First-principles data

Task: estimate the r2SCAN+SOC result for L12 GaFe3 (space group Pm-3m) (biaxially strained by -2% in the (001) plane).
Answer: density of electronic states g(E) within roughly 0.2 eV on either side of the Fermi level 0.409 states/eV per atom, highest spin moment of any atom 2.562 μB and largest orbital moment magnitude on any atom 0.045 μB
In the lab, unstrained GaFe3 (Fm-3m) shows an ordered moment of 2.5 μB (for Fe).

Task: estimate the OFR2 result for Ag3CuNi (space group Cm) (at a pressure of 16 GPa).
Answer: density of electronic states g(E) within roughly 0.2 eV on either side of the Fermi level 0.388 states/eV per atom

Q: What does optB86b-vdW give for ordered In0.5Al0.5P0.25Sb0.75 (space group R3m)?
A: The density of electronic states g(E) within roughly 0.2 eV on either side of the Fermi level is 0.050 states/eV per atom.

Q: What does HSE06 give for TaTiN (space group P4/nmm)?
A: The density of electronic states g(E) within roughly 0.2 eV on either side of the Fermi level is 0.308 states/eV per atom.

Task: estimate the LDA result for GaPtV (space group P63/mmc) (remark: not the ground state; doubtful).
Answer: density of electronic states g(E) within roughly 0.2 eV on either side of the Fermi level 1.098 states/eV per atom

Q: What does MS-B86bl give for Hf2S (space group P63/mmc) (+0.75% biaxial strain in the (0001) plane)?
A: The density of electronic states g(E) within roughly 0.2 eV on either side of the Fermi level is 0.420 states/eV per atom, the elastic strain energy is 1.313 meV per atom and the average in-plane stress (tensile positive) is 1.716 GPa.

Q: What does r²SCAN give for WZr2HfN4 (space group P2/m)?
A: The density of electronic states g(E) within roughly 0.2 eV on either side of the Fermi level is 0.310 states/eV per atom.

Task: estimate the r²SCAN result for MnNi (space group R-3m).
Answer: density of electronic states g(E) within roughly 0.2 eV on either side of the Fermi level 1.198 states/eV per atom, Fermi-surface average of vF 2.150 10⁵ m/s, electron spin polarization in an energy window around EF -49.13 % and highest spin moment of any atom 3.415 μB

Q: What does HSE06 give for Pt3Ti5 (space group Cmmm)?
A: The density of electronic states g(E) within roughly 0.2 eV on either side of the Fermi level is 0.636 states/eV per atom, the VRH shear modulus G is 46.10 GPa, the modulus of elasticity (Hill average) is 127.8 GPa, the Poisson's ratio νH in the Hill approximation is 0.387, the polycrystalline longitudinal elastic wave velocity vl is 4.778 km s⁻¹ and the vt (polycrystal) is 2.054 km s⁻¹.

Q: What does MS-B86bl give for ScTa3Zr2 (space group P-62m)?
A: The density of electronic states g(E) within roughly 0.2 eV on either side of the Fermi level is 1.302 states/eV per atom.

Task: estimate the PBEsol result for HfZrCN (space group Pmma).
Answer: density of electronic states g(E) within roughly 0.2 eV on either side of the Fermi level 0.397 states/eV per atom, VRH shear modulus G 149.4 GPa, modulus of elasticity (Hill average) 374.7 GPa, Poisson's ratio νH in the Hill approximation 0.254, polycrystalline longitudinal elastic wave velocity vl 6.662 km s⁻¹ and vt (polycrystal) 3.824 km s⁻¹

Q: What does LDA give for Ag2Pd (space group P-3m1) (keeping the PdZn2 lattice)?
A: The density of electronic states g(E) within roughly 0.2 eV on either side of the Fermi level is 0.319 states/eV per atom and the Fermi-surface average of vF is 8.985 10⁵ m/s.

Q: What does rVV10 give for Zn2Ni2NbTi (space group P-3m1)?
A: The density of electronic states g(E) within roughly 0.2 eV on either side of the Fermi level is 0.493 states/eV per atom.

Q: What does HSE06 give for Al2Mo3Hf2Ta (space group C2)?
A: The density of electronic states g(E) within roughly 0.2 eV on either side of the Fermi level is 0.633 states/eV per atom.

Q: What does LAK give for TiPtRu2 (space group P4/mmm) (on the lattice of TiPtNi2)?
A: The density of electronic states g(E) within roughly 0.2 eV on either side of the Fermi level is 0.890 states/eV per atom and the Fermi-surface average of vF is 4.637 10⁵ m/s.

Q: What does HSE06+D3(BJ) give for 1T-TaS2 (space group P-3m1) (+2.4% biaxial strain in the (0001) plane, other dimensions held)?
A: The density of electronic states g(E) within roughly 0.2 eV on either side of the Fermi level is 0.465 states/eV per atom, the Fermi-surface average of vF is 5.843 10⁵ m/s, the elastic strain energy is 15.16 meV per atom and the average in-plane stress (tensile positive) is 5.474 GPa.

Task: estimate the rMGGAC result for MgRuGa (space group I4mm).
Answer: density of electronic states g(E) within roughly 0.2 eV on either side of the Fermi level 0.402 states/eV per atom and Fermi-surface average of vF 4.911 10⁵ m/s

Task: estimate the HSE03 result for Sn2Ge5C (space group R3m).
Answer: density of electronic states g(E) within roughly 0.2 eV on either side of the Fermi level 0.208 states/eV per atom

Task: estimate the HISS result for AlRh2Mo (space group I4/mmm).
Answer: density of electronic states g(E) within roughly 0.2 eV on either side of the Fermi level 0.178 states/eV per atom, electron spin polarization in an energy window around EF 33.03 % and highest spin moment of any atom 0.573 μB

Q: What does LDA (VWN) give for Al2Pt3Mo (space group P4/mmm) (keeping the MoRu3Al2 lattice)?
A: The density of electronic states g(E) within roughly 0.2 eV on either side of the Fermi level is 0.769 states/eV per atom and the highest spin moment of any atom is 0.000 μB.

Q: What does HSE06 give for GaLa2Se (space group R-3m)?
A: The density of electronic states g(E) within roughly 0.2 eV on either side of the Fermi level is 0.374 states/eV per atom.

Task: estimate the OFR2 result for SrRuSi3 (space group I4mm).
Answer: density of electronic states g(E) within roughly 0.2 eV on either side of the Fermi level 0.464 states/eV per atom

Q: What does r2SCAN-L give for HgCu2GeS2Te2 (space group Fmm2)?
A: The density of electronic states g(E) within roughly 0.2 eV on either side of the Fermi level is 0.102 states/eV per atom.

Task: estimate the LAK result for ScIrGa (space group P-6m2).
Answer: density of electronic states g(E) within roughly 0.2 eV on either side of the Fermi level 0.446 states/eV per atom and Fermi-surface average of vF 5.404 10⁵ m/s